Calculated properties

FeGa3 (space group P42/mnm), +1.2% biaxial strain in the (001) plane | PET-OMat-S (machine-learned potential) | cell volume per atom 16.2 Å^3/atom; vs experiment: unstrained FeGa3 (P42/mnm): volume 16.12 Å³/atom (diffraction)
Mo2SiGe3 (space group Amm2) | PET-OMat-S (machine-learned potential) | cell volume per atom 14.9 Å^3/atom
rock-salt tin selenide, ε_[001] = -0.75%, uniaxial | PET-OMat-S (machine-learned potential) | cell volume per atom 27.6 Å^3/atom; vs experiment: unstrained SnSe (Fm-3m): volume 27.27 Å³/atom (diffraction)
In₂GaSb₃ (space group P3m1, No. 156) | PBE+D3 | cell volume per atom 33.9 Å^3/atom
Mn2ReCSn (space group P4/mmm), -0.5% biaxial strain in the (001) plane | MACE-MPA-0 (machine-learned potential) | cell volume per atom 12.7 Å^3/atom
Ho3FeB7 (space group Cmcm) | DFT-PBE | cell volume per atom 11.2 Å^3/atom
wurtzite indium nitride, (112̄0) in-plane biaxial strain of -2.25% | PW91 | cell volume per atom 15.7 Å^3/atom; vs experiment: unstrained InN (P63mc): volume 15.39 Å³/atom (diffraction)
WC-type tantalum arsenide | optB88-vdW | cell volume per atom 17.8 Å^3/atom
Y₃Sc₄N₇ (space group Cm, No. 8) | DFT-r2SCAN | cell volume per atom 12.9 Å^3/atom
Au₃Ag₂Cu₂Al₂ (space group P3m1, No. 156), pressurized to 1.5 GPa | EAM (force field) | cell volume per atom 15.8 Å^3/atom
ordered In₀.₂₅Ga₀.₇₅P₀.₂₅As₀.₇₅ (space group Pmm2, No. 25), ε_[010] = +3%, uniaxial | DFT-PBE | cell volume per atom 24.8 Å^3/atom
SnHfO4 (space group Cmmm) | DFT-PBEsol | cell volume per atom 12.3 Å^3/atom